Compound & Space group & Case & Functional & Remark & Result & measured \\
\hline
ordered Cd0.75Hg0.25S0.5Te0.5 & P3m1 & - & Stillinger-Weber (force field) & - & elastic stiffness constant C44 23.14 GPa; Poisson's ratio (Voigt–Reuss–Hill average) 0.290; polycrystalline longitudinal sound velocity 3.612 km s⁻¹; v_t (polycrystal) 1.963 km s⁻¹; Debye temperature from elastic wave velocities 212.1 K & - \\
Zr2CrZn & P4/mmm & Ti substituting for Cr, 1 in 8 & r2SCAN meta-GGA & doubtful & a-axis lattice constant 3.293 Å; c 6.880 Å; relative change in mean atomic volume 5.278 % & - \\
Sr2AlPbBi4 & Pmma & - & DFT-LDA & - & DOS near E_F (about ±0.4 eV) 0.500 states/eV per atom & - \\
KSe & P-62m & neutral Se vacancy (site 1 of 2), 36-atom cell, K-rich & r2SCAN meta-GGA & - & E_f -1.26 eV & - \\
Sc3SnO & Pm-3m & C substitutional on O, 1-in-8 replacement & HSE03 & - & DOS near E_F (about ±0.4 eV) 0.786 states/eV per atom & - \\
ordered W0.5Mo0.5S2 & Amm2 & - & HSE06+D3(BJ) & - & computed largest eigenvalue gap in the neighborhood of the Fermi level 1.528 eV; computed HOMO-LUMO gap 1.528 eV & W0.5Mo0.5S2 (alloy, P63/mmc): band gap 1.4 eV (photoluminescence at ambient conditions) \\
Au7Ag2In2 & C2/m & (110) surface, 12.4 Å film & BLYP & doubtful: it includes the strain energy of another functional's geometry & E_surf 0.47 J/m² & - \\
ordered AlTa0.5Nb0.5O4 & Cm & - & r2SCAN meta-GGA & - & V/N 11.8 Å³/atom & - \\